When the Na-Pd compound Na3Pd (#139) is calculated with DFT-r2SCAN, the volume per atom is 22.8 Å^3/atom.
We ran rVV10 on Se (#67) (remark: doubtful: it relaxed to a cell whose proportions differ from the given one's by over 8%) and found that its volume per atom is 30.0 Å^3/atom. Experiment gives Se (P21/c) a volume of 29.25 Å³/atom (150 K, diffraction).
We ran DFT-r2SCAN on rutile WO2 (+0.5% equibiaxial strain in (100)) and found that its volume per atom is 11.0 Å^3/atom. In experiments on unstrained WO2 (P21/c), the volume is 11.09 Å³/atom (diffraction).
When YPt3P (P4mm) is calculated with PET-MAD-S 1.6 (machine-learned potential), the volume per atom is 17.5 Å^3/atom.
When the Ba-Sr-Cu-Al compound Ba2SrCu6Al3 (#12) is calculated with DFT-HSE06, the volume per atom is 22.9 Å^3/atom.
When the scandium ruthenium rhodium boride ScRuRh2B (#123) is calculated with revTPSS, the volume per atom is 13.6 Å^3/atom.
We ran DFT-HSE06 on the Ta-V compound Ta4V3 (#191) and found that its volume per atom is 16.1 Å^3/atom.
We ran SG4 on Ge3Si2C (#156) (-0.5% equibiaxial strain in (10-10)) and found that its volume per atom is 17.8 Å^3/atom.
We ran DFT-r2SCAN on the Lu-Al-Sn compound LuAlSn (#187) and found that its volume per atom is 22.0 Å^3/atom.
We ran DFT-PBEsol on the Al-Y-Pd compound AlYPd2 (#123) and found that its volume per atom is 17.1 Å^3/atom.
When ScAlO3 perovskite (#62) is calculated with r²SCAN+D3(BJ), the volume per atom is 9.2 Å^3/atom. In experiments on ScAlO3 (Pnma), the volume is 9.30 Å³/atom (293 K, diffraction).
We ran OFR2 on the Hf-Fe-Ir-In compound HfFeIrIn (#216) (+2.4% equibiaxial strain in (110)) and found that its volume per atom is 16.1 Å^3/atom.
We ran EAM (force field) on MgZr3 (I4/mmm) (-0.75% biaxial strain in the (001) plane) and found that its volume per atom is 22.4 Å^3/atom.
We ran DFT-HSE06 on MAX-phase Ta2GaC (+1.2% equibiaxial strain in (0001)) and found that its volume per atom is 14.3 Å^3/atom.
We ran BEEF-vdW on the Ru-Rh compound RuRh (#51) and found that its volume per atom is 14.1 Å^3/atom.
When Mg4GeSe5 (I4/m) (+1.5% biaxial strain in the (001) plane) is calculated with DFT-PBEsol, the volume per atom is 21.1 Å^3/atom.